Simulation summary

formula; space group; case; lab value; method; result
rhombohedral copper iron oxide CuFe3O6; R32, no. 155; -; -; HSE06 hybrid DFT; calculated direct gap Eg^dir 1.94 eV
orthorhombic manganese tin selenide Mn2SnSe4; Cmmm, no. 65; -; -; r2SCAN meta-GGA; "largest altermagnetic splitting between spin-up and spin-down bands 0.31 eV; average AM spin splitting 0.064 eV; energy gain of the most stable altermagnetic configuration over the lowest non-altermagnetic one 1.3 meV per magnetic atom"
cubic SiO2 (silica); F-43m, no. 216; -; SiO2 (P3121): volume 12.62 Å³/atom (diffraction); r2SCAN meta-GGA; cell volume per atom 24.0 Å³ per atom
monoclinic CsPSO6; P21, no. 4; -; -; r²SCAN+rVV10; enthalpy of formation -1.98 eV per atom
tetragonal FeSO4 (ferrous sulfate); P42/mmc, no. 131; -; FeSO4 (phase not stated): density 3.65 g/cm³; r²SCAN+U; density 2.09 g/cm³
triclinic Fe4Br3F5; P1, no. 1; -; -; r²SCAN+rVV10; cell volume per atom 18.4 Å³ per atom
tetragonal magnesium cobalt hydride; -; -; -; r²SCAN+rVV10; cell volume per atom 7.9 Å³ per atom
orthorhombic lutetium iron cobalt phosphide LuFeCo5P4; Amm2, no. 38; -; -; r2SCAN meta-GGA; enthalpy of formation -0.67 eV per atom
orthorhombic Na2WO4 (sodium tungstate); Fddd, no. 70; -; Na2WO4 (Fd-3m): volume 13.59 Å³/atom (298 K, diffraction); r2SCAN meta-GGA; cell volume per atom 15.1 Å³ per atom
tetragonal cesium rhenium fluoride CsReF4; I4/mcm, no. 140; -; -; r²SCAN+rVV10; "largest altermagnetic splitting between spin-up and spin-down bands 0.09 eV; average AM spin splitting 0.019 eV; energy gain of the most stable altermagnetic configuration over the lowest non-altermagnetic one 0.0 meV per magnetic atom"
monoclinic lithium iron oxide Li2Fe4O7; P21, no. 4; -; -; HSE06 hybrid DFT; magnetization M 0.00 μ_B/atom
hexagonal molybdenum nickel arsenide MoNiAs; P-62m, no. 189; -; -; DFT (PBE); compression modulus 207 GPa
rhombohedral lithium vanadium nickel antimonide LiVNi2Sb2; R3m, no. 160; -; -; DFT (PBEsol); enthalpy of formation -0.38 eV per atom
trigonal strontium zinc arsenide SrZn2As2; P-3m1, no. 164; -; -; r²SCAN+rVV10; magnetization M 0.00 μ_B/atom
triclinic manganese vanadium oxide MnV3O6; P1, no. 1; transition: Curie; -; PBE+U linear response, mean field; mean-field Curie temperature from linear-response theory 259 K
HoScO2Br2; Pmmn; -; -; r²SCAN+rVV10; "G 27 GPa; Young's modulus E 66 GPa"
trigonal strontium sulfide Sr2S; P-3m1, no. 164; -; -; DFT (PBE); cell volume per atom 37.3 Å³ per atom
LaCo3; P63/mmc; -; -; r2SCAN meta-GGA; cell volume per atom 18.1 Å³ per atom
hexagonal Rb2SiI6; P63mc, no. 186; -; -; r²SCAN+rVV10; calculated band gap 0.55 eV
orthorhombic antiperovskite Ca3AsN; -; -; -; an optimally tuned hybrid (PBE-based); "tuned SR EXX fraction 30.9 %; spatial spread of the Wannier orbital on which the hybrid functional is tuned 3.39 Å²"
ZnAlPS; R3; -; -; r2SCAN meta-GGA; cell volume per atom 22.7 Å³ per atom
cubic lithium magnesium silicide Li2MgSi; F-43m, no. 216; -; -; r2SCAN meta-GGA; enthalpy of formation -0.26 eV per atom
hexagonal tantalum ruthenium boride Ta7Ru6B8; P6/m, no. 175; -; -; r2SCAN meta-GGA; cell volume per atom 11.6 Å³ per atom
cubic K2MnF6 (potassium hexafluoromanganate(IV)); Fm-3m, no. 225; -; -; DFT (PBE); magnetization M 0.00 μ_B/atom
V6ReHg; Pm-3; -; -; r2SCAN meta-GGA; magnetization M 0.00 μ_B/atom
monoclinic CrF2 (chromium(II) fluoride); P21/c, no. 14; -; ordered moment 3.96 μB (distorted rutile, for Cr); r²SCANh; "maximum magnetic moment on an individual atom 3.12 μ_B; saturation magnetization 1.20 T; E(lowest non-FM order) − E(FM) -1 meV per magnetic atom"
tetragonal sodium indium sulfide Na5InS4; P-421c, no. 114; -; -; r2SCAN meta-GGA; "density 2.38 g/cm³; crystal binding energy relative to isolated atoms 3.13 eV per atom"
Ca5Ir2N6; I4/mmm; -; -; DFT (PBE); magnetization M 0.00 μ_B/atom
orthorhombic potassium chromium fluoride KCr2F6; I212121, no. 24; -; -; r²SCAN+U; cell volume per atom 17.3 Å³ per atom
triclinic AlSi2O5(OH); P1, no. 1; spin-paired calculation; -; r²SCAN+D4; cell volume per atom 13.3 Å³ per atom
trigonal francium potassium yttrium chloride Fr2KYCl6; P-3m1, no. 164; -; -; r²SCAN0; "calculated direct gap Eg^dir 7.21 eV; density 3.35 g/cm³; formation energy with respect to competing phases 39 meV/atom"
cubic titanium gold nitride Ti3AuN; Pm-3m, no. 221; -; -; r2SCAN meta-GGA; cell volume per atom 13.9 Å³ per atom